Task: estimate the WC result for barium hafnium zirconium sulfide (Ba4Hf3ZrS12) in #2.
Answer: theoretical band gap Eg 1.07 eV

Q: What does GGA-PBEsol give for WMoN2 in P-3m1?
A: The lowest optical phonon frequency at Γ (imaginary shown as negative) is 141.7 cm^-1.

Q: What does GGA-PBEsol give for rutile HfO2 in P42/mnm (remark: doubtful)?
A: The ⟨dNN⟩ is 2.076 Å, the lattice constant a is 4.811 Å and the mean distance between the hafnium site and the 6 closest atoms is 2.077 Å.

Task: estimate the PBE+D3 result for cuprite (cuprous oxide).
Answer: lowest optical phonon frequency at Γ (imaginary shown as negative) 55.98 cm^-1

Q: What does GGA-PBEsol give for a freestanding sheet of Ti4SeS7 (+1.5% uniaxial strain along a shortest lattice vector) (remark: doubtful: the cells may differ in a second way, such as a distortion that only some of them made, so their differences needn't come from the stated change)?
A: The ⟨dNN⟩ is 2.376 Å, the shortest Se nearest-neighbour distance is 2.467 Å, the d_max from Se to its first coordination shell is 2.599 Å and the in-plane strain perpendicular to the loading direction is -0.444 %.

Task: estimate the WC result for ZrCl3 (zirconium trichloride) in #193 (+1.5% uniaxial strain along [1-100]) (remark: doubtful).
Answer: DOS within ~0.2 eV of EF 0.406 states/eV per atom

Task: estimate the GGA-PBE result for TiSi (titanium monosilicide) in #65 (+1.5% biaxial strain in the (001) plane).
Answer: lowest optical phonon frequency at Γ (imaginary shown as negative) 119.7 cm^-1

Q: What does HSE06@PBE give for gallium aluminum oxide (Ga3AlO6) in #8 (+1.6% uniaxial strain along [010])?
A: The theoretical band gap Eg is 4.10 eV.
Experiment gives Al0.5Ga1.5O3 (alloy, monoclinic beta, C2/m) a band gap of 5.15 eV (film, XPS energy loss onset).

Task: estimate the HSE06@PBE result for 3R-tungsten disulfide (+1% biaxial strain in the (10-10) plane).
Answer: theoretical band gap Eg 1.43 eV
Measurements on unstrained WS2 (3R, R3m) find an optical gap of 2.07 eV.

Q: What does PBEsol+D3(BJ) give for MgSb2O6 (magnesium antimonate) in #65 (remark: doubtful: it includes the strain energy of another functional's geometry)?
A: The formation energy is -1.84 eV per atom.
As measured, MgSb2O6 (P42/mnm) has a formation enthalpy of -1733 kJ/mol (at 298 K, from the Gibbs energy and entropy).

Q: What does r²SCAN give for LiInS2 in Pna21 (+2.25% shear strain between [100] and [010])?
A: The theoretical band gap Eg is 2.62 eV.
Experiment gives unstrained LiInS2 (Pna21) a band gap of 3.6 eV.

Task: estimate the GLLB-SC result for SrLi2GeS4 in #121 (-0.8% biaxial strain in the (001) plane).
Answer: mh* (harmonic average over directions) 0.845 mₑ

Task: estimate the GGA-PBEsol result for tantalum hafnium tungsten nitride (TaHfW2N4) in #8.
Answer: formation energy -1.02 eV per atom

Task: estimate the GGA-PBE result for niobium ruthenium oxide (NbRu3O8) in #148 (-1.2% uniaxial strain along [1-100]).
Answer: theoretical band gap Eg 0.00 eV

Q: What does r²SCAN+D3(BJ) give for niobium tungsten molybdenum sulfide (Nb2WMoS8) in #156 (+1% biaxial strain in the (0001) plane)?
A: The volume is 19.0 Å^3/atom.

Task: estimate the PET-OMat-S (machine-learned potential) result for tungsten molybdenum oxide (WMoO6) in #99 (+1.2% biaxial strain in the (001) plane).
Answer: volume 14.5 Å^3/atom